First-principles data

r²SCAN gives Pb2GeSi5 (space group No. 8) a lattice parameter along the a axis of 8.168 Å, a unit-cell parameter b of 8.270 Å, a unit-cell edge length c of 5.834 Å, a ρ of 5.288 g/cm3, an average nearest-neighbour interatomic distance of 2.469 Å and a lattice angle β of the conventional cell of 90.55 degrees.
PBEsol gives ZnCuMg (space group No. 74) (under uniaxial strain of +1% in the [100] direction) a lattice parameter along the a axis of 5.044 Å, a unit-cell parameter b of 5.038 Å, a unit-cell edge length c of 6.998 Å, a ρ of 5.724 g/cm3, an average nearest-neighbour interatomic distance of 2.627 Å and a min. Mg–1NN distance of 2.887 Å.
PBEsol gives CoFeLa2Si2 (space group No. 115) ((001) biaxial strain, ε = -1.5%) a lattice parameter along the a axis of 3.924 Å, a unit-cell edge length c of 7.341 Å, a ρ of 6.591 g/cm3, an average nearest-neighbour interatomic distance of 2.519 Å, a min. Fe–1NN distance of 2.275 Å and a maximum first-shell bond length around iron of 2.275 Å.
PBE predicts that Ni16Nb6Si7 (space group No. 225) has a lattice parameter along the a axis of 11.26 Å. As measured, it has a = 11.244 Å (powder X-ray diffraction).
r²SCAN gives Sn2InAg (space group No. 187) (under uniaxial strain of -1% in the [11-20] direction) a lattice parameter along the a axis of 4.484 Å, a unit-cell edge length c of 12.08 Å, a ρ of 7.332 g/cm3, an average nearest-neighbour interatomic distance of 2.902 Å, a min. In–1NN distance of 2.970 Å and a maximum first-shell bond length around indium of 3.338 Å.
PBE predicts that GeHfO3 (space group No. 38) (P = 3 GPa) has a lattice parameter along the a axis of 4.017 Å, a unit-cell parameter b of 5.777 Å, a unit-cell edge length c of 6.018 Å, a ρ of 7.113 g/cm3, an average nearest-neighbour interatomic distance of 1.966 Å and a min. O–1NN distance of 1.918 Å.
PBEsol predicts that Al6FeMo (space group No. 12) ((100) biaxial strain, ε = -2.4%) has a lattice parameter along the a axis of 8.966 Å, a unit-cell parameter b of 3.543 Å, a unit-cell edge length c of 7.605 Å, a ρ of 4.762 g/cm3, an average nearest-neighbour interatomic distance of 2.577 Å and a min. Mo–1NN distance of 2.677 Å.
r²SCAN predicts that TaW2MoN4 (space group P-3m1) (-2.4% biaxial strain in the (0001) plane) has a lattice parameter along the a axis of 2.791 Å, a unit-cell edge length c of 11.74 Å, a ρ of 14.69 g/cm3, an average nearest-neighbour interatomic distance of 2.172 Å, a min. N–1NN distance of 2.160 Å and a maximum first-shell bond length around nitrogen of 2.198 Å.